Computed values

Q: What does HSE06@PBE give for cesium tetrabromomercurate [#4]?
A: The calculated band gap is 3.5 eV.

Task: estimate the PBE result for PbAu2BaO4 [#12] (+0.75% biaxial strain parallel to (001)).
Answer: calculated band gap 0.0 eV

Q: What does PBE give for RhPtP2F2 [P3m1] (at 1.5 GPa)?
A: The calculated band gap is 0.0 eV.

Q: What does HSE06@PBE give for GaS [P63mc] (+3.38% shear strain between [1-100] and [11-20])?
A: The calculated band gap is 2.1 eV.
As measured, unstrained GaS (P63/mmc) has a band gap of 2.5 eV.

Task: estimate the GW (G0W0@PBE) result for 3R-molybdenum disulphide (+0.75% biaxial strain parallel to (0001)).
Answer: calculated band gap 1.1 eV

Task: estimate the LDA result for AlGa2P3 [#9].
Answer: calculated band gap 1.6 eV

Q: What does LDA give for MoTaS4 [#187] (fixed TaMoSe4 cell)?
A: The calculated band gap is 0.0 eV.

Task: estimate the PBE0@PBE result for Al2GaB3N6 [#8] (uniaxial strain ∥ [010]: +1.5%).
Answer: calculated band gap 3.8 eV

Q: What does PBEsol give for cobalt antimony sulfide [#198]?
A: The calculated band gap is 0.5 eV.
When CoSbS (pararammelsbergite type, Pbca) is measured, the band gap is 0.5 eV (thermal gap, from data above 600 K, resistivity vs temperature).

Q: What does GLLB-SC give for Ga7InPAs7 [#8]?
A: The calculated band gap is 0.4 eV.

Task: estimate the r2SCAN+rVV10 result for CuLiO2 [#12].
Answer: calculated band gap 0.6 eV

Task: estimate the PBE0@PBE result for In4TeSe2S [P3m1].
Answer: calculated band gap 1.4 eV

Task: estimate the RPBE result for tetragonal BTO [#99] (uniaxial strain ∥ [001]: -1%).
Answer: calculated band gap 1.9 eV
Measurements on unstrained BaTiO3 (P4mm) find a band gap of 3.2 eV.

Task: estimate the PBEsol result for PbGe2C3 [P3m1].
Answer: calculated band gap 0.7 eV

Task: estimate the PBEsol result for Bi2MnNbBa [#119].
Answer: calculated band gap 0.0 eV

Q: What does PW91 give for MnCoNa2O4 [#119]?
A: The calculated band gap is 0.0 eV.

Q: What does rSCAN give for europium disilicide [#213]?
A: The calculated band gap is 0.0 eV.

Q: What does PBEsol give for NiCo2RuSi8 [#12] (biaxially strained by +2% in the (100) plane, cell otherwise fixed)?
A: The calculated band gap is 0.0 eV.

Q: What does GW (G0W0@PBE) give for SnHfS2Se2 [#156] (+2% biaxial strain parallel to (0001))?
A: The calculated band gap is 1.0 eV.

Q: What does rev-vdW-DF2 give for TlWRb2F6 [#225]?
A: The calculated band gap is 0.0 eV.

Q: What does PBE0@PBE give for CuAu-ordered AlGaAs2 [P-4m2]?
A: The calculated band gap is 2.4 eV.

Task: estimate the B3LYP result for alpha-beryllium sulfate.
Answer: calculated band gap 9.3 eV

Q: What does HSE06@PBE give for a sheet of HfZrP2Br2 (on the lattice of HfZrP2Cl2)?
A: The calculated band gap is 2.7 eV.

Q: What does r2SCAN give for Cd8S5Se3 [#156]?
A: The calculated band gap is 1.1 eV.

Q: What does PBE+D3(BJ) give for AlGa7P3As5 [#8] (uniaxial strain ∥ [001]: -1.5%)?
A: The calculated band gap is 0.8 eV.

Task: estimate the LAK result for manganese bismuth [#63].
Answer: calculated band gap 0.0 eV
In experiments on MnBi (low-temperature phase, NiAs type, P63/mmc), the band gap is 0 eV (metallic, no gap).

Q: What does revPBE give for Fe2LiNaP2 [#99]?
A: The calculated band gap is 0.0 eV.

Q: What does HSE06 give for Ba2RuSnO6 [P4/mmm] (+2% uniaxial strain along [100])?
A: The calculated band gap is 0.0 eV.

Task: estimate the WC result for Pt2Li [#227].
Answer: calculated band gap 0.0 eV

Task: estimate the PBE result for YbH2 [Pnma] (+2% uniaxial strain along [100]).
Answer: calculated band gap 0.3 eV

Task: estimate the GW (G0W0@PBE) result for Cu2O [Pn-3m] (+2.4% biaxial strain in the (110) plane).
Answer: calculated band gap 1.1 eV
As measured, unstrained Cu2O (Pn-3m) has a band gap of 2.0 eV (0 K).

Q: What does GW (G0W0@PBE) give for Pb2RbPBr2 [#187] (+2% biaxial strain parallel to (0001))?
A: The calculated band gap is 0.5 eV.